Relaxed structures from a DFT study of Ca on Mg's site in MgF2 (P42/mnm)

They can include metastable forms and reference structures, such as a clean host or a free molecule. Learned potentials proposed many of the starting structures, and made any amorphous part.

A periodic cell (CaF52Mg25), relaxed in r2SCAN with forces of up to 0.27 eV/Å left:
78
Lattice="9.2388 0 -3.0447 0 4.6194 -9.1341 4.6194 9.2388 0" pbc="T T T"
Mg 6.891 6.951 -10.625
F 10.157 8.323 -10.637
F 8.324 10.113 -10.645
Mg 11.485 11.492 -10.631
F 10.125 12.931 -10.635
F 8.261 5.588 -10.428
Mg 4.604 4.634 -9.131
F 10.653 6.032 -9.13
F 5.969 6.054 -9.109
F 1.553 6.153 -9.136
F 3.277 7.892 -9.135
F 7.807 7.868 -9.111
Mg 9.236 9.211 -9.121
Mg 4.638 9.284 -9.141
F 10.611 10.617 -9.111
F 6.008 10.699 -9.136
F 7.807 12.484 -9.136
F 12.437 12.451 -9.136
Mg 9.238 4.618 -9.039
F 12.95 10.165 -7.66
F 5.515 3.714 -7.625
F 3.718 5.541 -7.594
F 8.318 5.537 -7.564
Mg 6.92 6.936 -7.602
Mg 2.373 6.984 -7.587
F 10.148 8.318 -7.603
F 5.544 8.358 -7.623
F 8.328 10.134 -7.617
F 3.705 10.153 -7.608
Mg 6.968 11.534 -7.583
Mg 11.535 11.553 -7.617
F 0.976 3.653 -7.387
F 3.271 3.195 -6.065
F 7.799 3.252 -6.108
Mg 4.628 4.622 -6.089
Mg 9.225 4.603 -6.067
F 6.018 6.021 -6.089
F 10.622 5.996 -6.113
F 7.846 7.836 -6.088
F 3.241 7.862 -6.066
Mg 9.235 9.235 -6.089
Mg 4.638 9.254 -6.111
F 6.063 10.607 -6.07
F 10.591 10.663 -6.113
F 12.885 10.206 -4.796
Mg 2.329 2.305 -4.56
Mg 6.893 2.325 -4.596
F 5.534 3.724 -4.561
F 10.159 3.704 -4.57
F 3.716 5.54 -4.576
F 8.319 5.499 -4.554
Mg 2.312 6.929 -4.567
Mg 6.943 6.922 -4.575
Mg 11.49 6.871 -4.591
F 5.546 8.32 -4.614
F 10.145 8.316 -4.584
F 8.348 10.144 -4.554
F 0.914 3.691 -4.518
F 3.252 3.241 -3.067
Mg 4.626 4.647 -3.057
F 6.054 5.991 -3.067
F 7.893 7.805 -3.068
Mg 4.627 9.238 -3.139
Ca 9.239 0.004 -3.044
F 1.427 1.406 -3.043
F 6.059 1.371 -3.043
F 7.857 3.156 -3.042
Mg 9.225 4.572 -3.037
F 10.586 5.965 -3.043
F 12.31 7.704 -3.043
F 3.211 7.824 -3.048
Mg 9.258 9.223 -3.047
F 5.6 8.27 -1.745
Mg 6.971 6.907 -1.553
F 3.74 0.927 -1.543
Mg 2.379 2.365 -1.547
F 5.538 3.745 -1.534
F 3.705 5.534 -1.54

A periodic cell (CaF128Mg63), relaxed in r2SCAN:
192
Lattice="-9.2388 -9.2388 0 9.2388 -9.2388 0 0 -9.2388 12.1788" pbc="T T T"
Ca 0.001 -18.474 0
F -1.374 -15.307 0
Mg 0.008 -13.87 0
F -3.222 -12.462 0
F 1.4 -12.464 0
F 7.707 -10.764 0.001
F -6.057 -10.611 0.001
F -1.398 -10.641 0
F 3.219 -10.643 0
Mg -4.622 -9.228 0
Mg 0 -9.239 0
Mg 4.623 -9.249 0
F 6.059 -7.868 -0.001
F -3.218 -7.835 0
F 1.399 -7.837 0
F -7.705 -7.713 -0.001
F -5.981 -5.983 0
F -1.399 -6.014 0
F 3.222 -6.015 0
Mg -4.619 -4.62 0
Mg -0.007 -4.607 0
Mg 4.619 -4.619 0
F -3.257 -3.256 0
F 1.375 -3.172 0
F -3.717 -14.763 1.517
F 0.919 -14.759 1.535
F -5.522 -12.953 1.518
F -0.916 -12.959 1.514
F 3.708 -12.95 1.533
Mg -2.31 -11.551 1.519
Mg 2.309 -11.552 1.521
F -3.713 -10.153 1.515
F 0.91 -10.151 1.515
F 5.512 -10.161 1.535
F -5.513 -8.318 1.536
F -0.91 -8.327 1.515
F 3.714 -8.324 1.515
Mg -2.307 -6.925 1.521
Mg 2.31 -6.926 1.518
F -3.708 -5.529 1.533
F 0.917 -5.519 1.515
F -0.919 -3.719 1.535
Mg -2.336 -16.147 1.554
Mg 2.36 -16.12 1.552
Mg -6.903 -11.568 1.554
Mg 6.879 -11.596 1.552
F -0.968 -17.514 1.741
F -8.272 -10.201 1.739
Mg -0.004 -13.855 3.05
F -3.22 -12.46 3.04
F 1.396 -12.459 3.042
F -1.399 -10.64 3.036
F 3.216 -10.638 3.041
Mg 0 -9.239 3.029
F -3.215 -7.839 3.041
F 1.4 -7.837 3.035
F -1.395 -6.019 3.042
F 3.22 -6.018 3.04
Mg 0 -18.477 3.145
F -3.262 -17.051 3.071
F 1.411 -17.066 3.057
F -1.429 -15.22 3.071
F 3.233 -15.247 3.077
Mg -4.62 -13.858 3.053
Mg 4.62 -13.859 3.056
F -7.81 -12.496 3.07
F 6.007 -12.472 3.078
F -5.977 -10.665 3.072
F 7.826 -10.65 3.058
Mg -4.61 -9.241 3.051
Mg 4.61 -9.237 3.05
Mg 0.005 -4.622 3.05
F 0.912 -10.151 4.543
F -0.911 -8.326 4.543
F 0.917 -19.395 4.629
F -0.918 -17.562 4.629
F 3.71 -17.57 4.57
Mg -2.318 -16.162 4.582
Mg 2.308 -16.171 4.583
F -3.714 -14.764 4.573
F 0.907 -14.77 4.569
F 5.532 -14.769 4.571
F -5.524 -12.952 4.574
F -0.906 -12.94 4.57
F 3.708 -12.948 4.571
F 8.333 -12.945 4.57
Mg -6.922 -11.554 4.582
Mg -2.31 -11.55 4.561
Mg 2.31 -11.551 4.562
Mg 6.93 -11.547 4.583
F -3.698 -10.145 4.571
F 5.529 -10.146 4.569
F 3.699 -8.333 4.571
Mg -2.309 -6.927 4.562
Mg 2.311 -6.928 4.561
F 0.907 -5.537 4.57
Mg 0.001 -9.239 6.047
F -1.399 -19.876 6.104
Mg 0 -18.477 6.132
F -3.226 -17.074 6.1
F 1.398 -17.079 6.103
F -6.019 -15.258 6.083
F -1.403 -15.252 6.099
F 3.22 -15.258 6.096
F 7.836 -15.251 6.079
Mg -4.619 -13.858 6.092
Mg 0 -13.858 6.089
Mg 4.62 -13.858 6.087
F -7.835 -12.465 6.1
F -3.219 -12.459 6.083
F 1.404 -12.465 6.08
F 6.02 -12.459 6.096
F -6.013 -10.642 6.1
F -1.398 -10.637 6.075
F 3.226 -10.643 6.079
Mg -4.619 -9.239 6.089
Mg 4.62 -9.239 6.09
F -3.225 -7.835 6.079
F 1.399 -7.84 6.075
Mg 0 -4.62 6.089
F -0.906 -22.179 7.608
Mg -2.31 -20.789 7.618
Mg 2.31 -20.79 7.617
F -3.698 -19.384 7.608
F 0.912 -19.39 7.636
F -5.529 -17.57 7.61
F -0.911 -17.566 7.636
F 3.699 -17.572 7.608
Mg -6.929 -16.17 7.596
Mg -2.309 -16.166 7.617
Mg 2.311 -16.166 7.617
Mg 6.923 -16.162 7.596
F -8.332 -14.772 7.609
F -3.707 -14.769 7.608
F 0.907 -14.776 7.609
F 5.525 -14.765 7.605
F 3.715 -12.953 7.605
F -5.531 -12.948 7.608
F -0.906 -12.946 7.609
Mg 2.318 -11.554 7.597
Mg -2.307 -11.546 7.596
F 0.919 -10.155 7.55
F -3.709 -10.147 7.609
F -0.916 -8.322 7.55
Mg 0.002 -9.239 9.033
Mg -0.004 -23.095 9.129
F -3.22 -21.699 9.139
F 1.396 -21.698 9.137
F -1.399 -19.88 9.144
F 3.216 -19.877 9.138
Mg -4.61 -18.48 9.129
Mg 0.001 -18.478 9.15
Mg 4.611 -18.476 9.128
F -7.825 -17.067 9.121
F -3.215 -17.078 9.137
F 1.4 -17.076 9.143
F 5.978 -17.051 9.107
F -1.395 -15.258 9.137
F 3.221 -15.257 9.139
F -6.006 -15.245 9.101
F 7.81 -15.22 9.108
Mg -4.619 -13.858 9.123
Mg 0.005 -13.861 9.129
Mg 4.62 -13.858 9.126
F -3.232 -12.47 9.101
F 1.429 -12.495 9.109
F -1.41 -10.65 9.122
F 3.262 -10.665 9.108
F 8.273 -17.514 10.438
F 0.968 -10.201 10.44
F 0.92 -23.997 10.643
F 3.709 -22.188 10.646
F 5.514 -19.399 10.643
F -5.511 -17.556 10.644
Mg -6.877 -16.12 10.627
Mg 6.903 -16.148 10.624
F -3.707 -14.767 10.646
F -0.919 -12.958 10.645
Mg -2.359 -11.596 10.627
Mg 2.335 -11.568 10.626
F -0.916 -22.198 10.664
Mg -2.309 -20.79 10.66
Mg 2.308 -20.792 10.657
F -3.713 -19.392 10.664
F 0.911 -19.39 10.664
F -0.909 -17.566 10.664
F 3.714 -17.563 10.664
Mg -2.307 -16.165 10.658
Mg 2.31 -16.166 10.66
F 0.917 -14.758 10.665
F 5.522 -14.763 10.661
F 3.717 -12.953 10.661

A periodic cell (CaF52Mg25), relaxed in HSE06:
78
Lattice="9.2388 0 -3.0447 0 4.6194 -9.1341 4.6194 9.2388 0" pbc="T T T"
Mg 6.896 6.946 -10.629
F 10.155 8.324 -10.64
F 8.322 10.116 -10.645
Mg 11.49 11.497 -10.636
F 10.125 12.931 -10.637
F 8.273 5.579 -10.456
Mg 4.606 4.634 -9.132
F 10.654 6.033 -9.13
F 1.536 6.136 -9.135
F 5.974 6.053 -9.112
F 3.273 7.89 -9.135
F 7.809 7.864 -9.114
Mg 9.235 9.212 -9.123
Mg 4.639 9.28 -9.141
F 10.614 10.619 -9.116
F 6.002 10.702 -9.135
F 12.436 12.45 -9.136
F 7.802 12.49 -9.136
Mg 9.238 4.619 -9.048
F 12.952 10.163 -7.656
F 5.515 3.714 -7.625
F 3.717 5.539 -7.595
F 8.321 5.535 -7.569
Mg 6.921 6.934 -7.604
Mg 2.368 6.98 -7.591
F 10.146 8.32 -7.604
F 5.544 8.358 -7.622
F 8.328 10.137 -7.618
F 3.707 10.154 -7.609
Mg 6.965 11.538 -7.585
Mg 11.536 11.552 -7.618
F 0.966 3.661 -7.411
F 3.266 3.195 -6.066
F 7.799 3.248 -6.107
Mg 4.628 4.621 -6.09
Mg 9.225 4.604 -6.067
F 6.02 6.021 -6.09
F 10.625 5.997 -6.108
F 7.843 7.836 -6.088
F 3.238 7.86 -6.07
Mg 9.235 9.237 -6.088
Mg 4.638 9.254 -6.111
F 6.063 10.611 -6.072
F 10.596 10.662 -6.112
F 12.896 10.197 -4.769
Mg 2.327 2.306 -4.56
Mg 6.898 2.32 -4.593
F 5.535 3.721 -4.559
F 10.156 3.704 -4.569
F 3.717 5.538 -4.575
F 8.319 5.5 -4.555
Mg 2.312 6.929 -4.567
Mg 6.942 6.923 -4.574
Mg 11.495 6.877 -4.588
F 5.543 8.322 -4.609
F 10.146 8.319 -4.583
F 8.349 10.144 -4.553
F 0.911 3.694 -4.522
F 3.249 3.239 -3.062
Mg 4.627 4.646 -3.055
F 6.053 5.995 -3.064
F 7.889 7.805 -3.066
Mg 4.626 9.238 -3.13
F 1.427 1.407 -3.042
F 6.063 1.366 -3.043
F 7.861 3.154 -3.043
Mg 9.224 4.577 -3.037
F 10.59 5.968 -3.044
F 12.327 7.721 -3.043
F 3.21 7.824 -3.048
Mg 9.257 9.223 -3.047
F 5.589 8.279 -1.72
F 3.739 0.926 -1.542
Mg 2.373 2.36 -1.542
F 5.541 3.742 -1.534
F 3.708 5.534 -1.538
Mg 6.966 6.912 -1.549
Ca 0.002 0.002 0

A periodic cell (CaF52Mg25, charge +1, net moment 1 μB), relaxed in HSE06 with forces of up to 0.14 eV/Å left:
78
Lattice="9.2388 0 -3.0447 0 4.6194 -9.1341 4.6194 9.2388 0" pbc="T T T"
F 8.331 10.056 -10.655
Mg 6.894 6.96 -10.615
F 10.174 8.298 -10.625
Mg 11.509 11.504 -10.646
F 10.143 12.939 -10.645
F 8.252 5.578 -10.416
F 5.972 10.808 -9.226
F 7.818 12.506 -9.176
Mg 4.632 4.651 -9.132
F 10.648 5.99 -9.12
F 1.562 6.142 -9.105
F 5.969 6.081 -9.104
F 3.318 7.913 -9.054
F 7.825 7.863 -9.111
Mg 9.258 9.195 -9.115
Mg 4.667 9.32 -9.143
F 10.603 10.628 -9.132
F 12.431 12.448 -9.14
Mg 9.232 4.581 -9.035
F 12.928 10.194 -7.707
F 5.525 3.742 -7.627
F 8.323 5.508 -7.557
F 3.731 5.55 -7.596
Mg 6.939 6.937 -7.605
Mg 11.503 6.872 -7.605
F 10.156 8.315 -7.586
F 5.594 8.406 -7.637
F 8.306 10.138 -7.639
F 3.734 10.179 -7.616
Mg 6.956 11.559 -7.631
Mg 11.499 11.573 -7.635
Mg 2.385 6.971 -7.541
F 0.95 3.673 -7.448
F 3.291 3.224 -6.132
F 7.79 3.219 -6.101
Mg 9.194 4.579 -6.05
Mg 4.647 4.652 -6.099
F 6.018 6.049 -6.079
F 10.588 5.959 -6.094
F 7.845 7.836 -6.077
Mg 9.217 9.239 -6.097
Mg 4.652 9.262 -6.145
F 6.081 10.636 -6.069
F 10.559 10.678 -6.125
F 3.246 7.852 -6.02
F 12.809 10.133 -4.81
Mg 2.415 2.365 -4.653
Mg 6.862 2.324 -4.598
F 10.171 3.652 -4.578
F 3.687 5.502 -4.57
Mg 11.441 6.833 -4.561
Mg 6.939 6.935 -4.575
F 10.15 8.329 -4.592
F 5.516 8.356 -4.597
F 0.901 3.602 -4.485
F 5.525 3.745 -4.541
F 8.292 5.463 -4.521
F 8.322 10.146 -4.54
Mg 4.379 9.172 -3.227
F 7.892 3.095 -3.054
F 3.206 3.18 -3.062
F 12.368 7.707 -3.082
F 7.927 7.797 -3.08
Ca 9.173 0.09 -3.015
F 6.06 1.38 -3.04
Mg 9.245 4.525 -3.032
Mg 4.611 4.662 -3.048
F 10.578 5.951 -3.024
F 5.987 6.11 -3.015
F 3.19 7.718 -3.025
Mg 9.286 9.23 -3.047
F 6.022 10.383 -2.794
F 5.775 8.652 -1.871
Mg 7.092 6.884 -1.57
F 3.763 0.947 -1.539
F 5.544 3.764 -1.548
F 3.654 5.481 -1.536
Mg 2.476 2.425 -1.421

A periodic cell (CaF52Mg25), relaxed in DD-RSH-CAM:
78
Lattice="9.2388 0 -3.0447 0 4.6194 -9.1341 4.6194 9.2388 0" pbc="T T T"
Mg 6.899 6.946 -10.625
F 10.147 8.331 -10.639
F 8.326 10.113 -10.646
Mg 11.489 11.494 -10.638
F 10.119 12.937 -10.64
F 8.277 5.576 -10.448
Mg 4.61 4.634 -9.131
F 10.662 6.041 -9.127
F 1.546 6.149 -9.135
F 5.984 6.056 -9.111
F 3.271 7.889 -9.135
F 7.805 7.858 -9.111
Mg 9.232 9.214 -9.123
Mg 4.639 9.277 -9.14
F 10.619 10.624 -9.12
F 6.01 10.702 -9.135
F 12.428 12.44 -9.134
F 7.797 12.482 -9.135
Mg 9.238 4.618 -9.045
F 12.957 10.153 -7.657
F 5.508 3.719 -7.623
F 3.725 5.535 -7.597
F 8.328 5.527 -7.568
Mg 6.922 6.934 -7.603
Mg 2.369 6.983 -7.592
F 10.139 8.327 -7.605
F 5.538 8.363 -7.62
F 3.714 10.146 -7.61
F 8.334 10.133 -7.615
Mg 6.964 11.537 -7.581
Mg 11.535 11.55 -7.619
F 0.963 3.664 -7.403
F 3.259 3.192 -6.065
F 7.796 3.239 -6.109
Mg 4.627 4.622 -6.09
Mg 9.224 4.604 -6.067
F 6.026 6.027 -6.09
F 10.63 6.004 -6.104
F 7.837 7.831 -6.088
F 3.233 7.853 -6.074
Mg 9.236 9.236 -6.088
Mg 4.639 9.254 -6.111
F 6.067 10.619 -6.069
F 10.604 10.665 -6.113
F 12.9 10.194 -4.776
Mg 2.328 2.307 -4.559
Mg 6.899 2.321 -4.597
F 5.529 3.724 -4.563
F 10.149 3.711 -4.569
F 3.724 5.53 -4.573
F 8.325 5.494 -4.557
Mg 2.312 6.929 -4.567
Mg 6.941 6.923 -4.575
Mg 11.494 6.874 -4.586
F 5.535 8.33 -4.611
F 10.138 8.322 -4.581
F 8.355 10.139 -4.555
F 0.905 3.704 -4.521
F 3.244 3.233 -3.059
Mg 4.63 4.643 -3.055
F 6.057 6 -3.066
F 3.201 7.816 -3.051
F 7.879 7.801 -3.067
Mg 4.626 9.239 -3.133
F 1.436 1.417 -3.044
F 6.067 1.375 -3.043
F 7.853 3.154 -3.043
Mg 9.225 4.58 -3.038
F 10.592 5.969 -3.043
F 12.317 7.709 -3.044
Mg 9.253 9.224 -3.047
F 5.585 8.282 -1.728
Mg 6.963 6.912 -1.553
F 3.745 0.92 -1.539
Mg 2.374 2.363 -1.54
F 5.537 3.744 -1.532
F 3.715 5.526 -1.539
Ca 0.002 0.001 0

A periodic cell (CaF52Mg25, charge +1, net moment 1 μB), relaxed in DD-RSH-CAM with forces of up to 0.31 eV/Å left:
78
Lattice="9.2388 0 -3.0447 0 4.6194 -9.1341 4.6194 9.2388 0" pbc="T T T"
Ca 9.024 4.84 -12.066
F 8.43 9.969 -10.657
Mg 11.507 11.49 -10.65
F 10.131 12.933 -10.653
Mg 6.868 6.993 -10.577
F 10.193 8.256 -10.637
F 8.227 5.644 -10.281
F 1.549 6.081 -9.167
Mg 4.626 9.276 -9.158
F 6.035 10.706 -9.196
F 7.807 12.456 -9.194
F 12.41 12.47 -9.155
Mg 4.616 4.644 -9.141
F 10.679 6.016 -9.112
F 5.952 6.086 -9.091
F 3.268 7.866 -9.146
F 7.803 7.881 -9.075
Mg 9.297 9.153 -9.092
F 10.604 10.629 -9.144
Mg 9.253 4.601 -8.992
F 12.888 10.22 -7.796
Mg 11.479 11.603 -7.652
F 5.485 3.737 -7.626
F 3.72 5.515 -7.604
Mg 2.396 6.939 -7.594
Mg 6.924 6.935 -7.583
F 10.172 8.321 -7.566
F 5.54 8.372 -7.646
F 8.338 10.145 -7.633
F 3.722 10.154 -7.648
Mg 6.94 11.567 -7.591
F 0.914 3.71 -7.464
F 8.332 5.528 -7.528
Mg 4.639 9.252 -6.174
F 3.238 3.206 -6.071
F 7.786 3.237 -6.117
Mg 4.616 4.633 -6.085
F 6.016 6.043 -6.062
F 10.645 6.01 -6.096
F 3.245 7.842 -6.074
F 7.823 7.842 -6.056
Mg 9.221 9.248 -6.086
F 6.053 10.634 -6.084
F 10.601 10.677 -6.121
Mg 9.217 4.611 -6.047
F 12.887 10.2 -4.824
Mg 2.331 2.295 -4.566
Mg 6.872 2.348 -4.609
F 10.163 3.677 -4.589
F 3.732 5.54 -4.559
Mg 2.327 6.916 -4.563
Mg 6.925 6.936 -4.556
Mg 11.483 6.876 -4.579
F 10.136 8.324 -4.573
F 5.492 8.379 -4.587
F 0.899 3.671 -4.489
F 5.53 3.746 -4.543
F 8.322 5.479 -4.505
F 8.355 10.139 -4.541
Mg 4.454 9.403 -3.302
F 3.233 3.211 -3.063
Mg 9.305 4.504 -3.051
Mg 4.605 4.65 -3.053
F 12.357 7.729 -3.073
F 1.408 1.331 -3.021
F 6.122 1.352 -3.029
F 7.91 3.072 -3.035
F 10.614 5.958 -3.048
F 6.046 6.056 -2.983
F 3.271 7.845 -3.027
F 7.847 7.8 -2.993
Mg 9.267 9.226 -3.045
F 5.605 8.288 -1.757
F 3.748 0.912 -1.552
Mg 2.39 2.348 -1.541
F 5.536 3.767 -1.55
F 3.708 5.536 -1.544
Mg 7.189 6.695 -1.519

A periodic cell (CaF52Mg25, charge +1, net moment 1 μB), relaxed in HSE06:
78
Lattice="9.2388 0 -3.0447 0 4.6194 -9.1341 4.6194 9.2388 0" pbc="T T T"
Ca 9.215 4.643 -12.166
F 8.336 10.082 -10.652
Mg 6.908 6.956 -10.625
F 10.163 8.301 -10.633
Mg 11.493 11.496 -10.637
F 10.122 12.928 -10.642
F 8.273 5.575 -10.452
F 5.996 10.744 -9.171
Mg 4.62 4.65 -9.13
F 10.656 6.007 -9.124
F 1.554 6.111 -9.138
F 5.976 6.068 -9.119
F 3.287 7.894 -9.111
F 7.82 7.864 -9.114
Mg 9.253 9.196 -9.114
Mg 4.648 9.291 -9.143
F 10.607 10.619 -9.121
F 7.803 12.509 -9.145
F 12.431 12.451 -9.14
Mg 9.232 4.603 -9.037
F 12.931 10.181 -7.689
F 5.508 3.727 -7.623
F 3.728 5.546 -7.593
F 8.322 5.529 -7.562
Mg 6.928 6.938 -7.612
Mg 11.531 6.907 -7.612
Mg 2.375 6.966 -7.576
F 10.162 8.323 -7.584
F 5.561 8.378 -7.634
F 8.324 10.142 -7.628
F 3.712 10.163 -7.623
Mg 6.966 11.548 -7.583
Mg 11.51 11.569 -7.626
F 0.956 3.66 -7.42
F 3.272 3.206 -6.067
F 7.787 3.248 -6.104
Mg 4.633 4.637 -6.089
Mg 9.201 4.604 -6.058
F 6.022 6.04 -6.079
F 10.61 5.985 -6.103
F 7.848 7.843 -6.089
F 3.241 7.854 -6.052
Mg 9.229 9.245 -6.091
Mg 4.628 9.26 -6.141
F 6.062 10.613 -6.064
F 10.584 10.676 -6.104
F 12.891 10.186 -4.786
Mg 2.346 2.311 -4.584
Mg 6.89 2.333 -4.593
F 10.158 3.686 -4.581
F 3.713 5.537 -4.56
Mg 11.464 6.85 -4.57
Mg 6.95 6.946 -4.592
F 5.533 8.346 -4.604
F 10.138 8.312 -4.58
F 0.895 3.649 -4.495
F 5.544 3.754 -4.535
F 8.297 5.496 -4.521
F 8.336 10.139 -4.539
Mg 4.516 9.246 -3.192
F 7.879 3.137 -3.05
F 3.225 3.213 -3.062
F 12.34 7.712 -3.061
F 7.891 7.812 -3.055
F 1.405 1.344 -2.987
F 6.075 1.371 -3.046
Mg 9.243 4.546 -3.03
Mg 4.592 4.633 -3.049
F 10.582 5.956 -3.035
F 6.015 6.065 -3.021
F 3.214 7.8 -3.023
Mg 9.284 9.237 -3.044
F 5.643 8.31 -1.826
F 3.742 0.935 -1.553
Mg 2.409 2.388 -1.494
F 5.553 3.761 -1.549
F 3.684 5.514 -1.54
Mg 7.061 6.883 -1.522
